DFT results

When electrons in AgInO(SeO4) in C2/c is calculated with r2SCAN with spin–orbit coupling, the Seebeck coefficient S at T = 600 K and doping concentration 1e+18 cm⁻³ is -448 uV/K, the Seebeck coefficient S at T = 600 K and doping concentration 1e+19 cm⁻³ is -254 uV/K and the Seebeck coefficient S at T = 600 K and doping concentration 1e+20 cm⁻³ is -94 uV/K.
When yttrium oxychloride (YOCl) in #166 (for T = 600 K) is calculated with r2SCAN+rVV10, the force from third-order IFCs as % of that from second-order IFCs at classical thermal displacements is 21, the percent 4-phonon contribution to τ⁻¹ of heat-carrying phonons is 8 and the percentage of lattice thermal conductivity from wave-like tunnelling is 3.
When Y5Ge3 in #193 is calculated with r²SCAN, the superconducting transition temperature for μ* = 0.10 is 0.00 K and the superconducting transition temperature for μ* = 0.16 is 0.00 K.
When SrB2Se6 in #36 is calculated with r2SCAN+rVV10, the calculated direct gap Eg^dir is 2.11 eV.
We ran r2SCAN+rVV10 on NbAg2KSe4 in #40 and found that its dNN(Nb–Se) is 2.41 angstrom, its dNN(Ag–Se) is 2.59 angstrom and its dNN(K–Se) is 3.50 angstrom.
When CrAlSbO6 in #102 is calculated with r2SCAN+U and HSE06, the high-frequency relative permittivity is 5.00, the ionic dielectric constant is 13.0, the refraction index is 2.24, the refractive index anisotropy (Δn) is 0.064, the sub-bandgap reflectance is 0.146 and the electronic polarizability volume is 12.2 Å³ per formula unit.
We ran r²SCAN on GdK3F6 in #14 (remark: without LO-TO splitting) and found that its maximum zone-center phonon frequency (no LO-TO splitting) is 459 cm-1.
We ran r²SCAN on Na2BaMgP2O8 in #147 and found that its volume per atom is 12.1 Å³ per atom. Experiment gives it a volume of 12.17 Å³/atom (diffraction).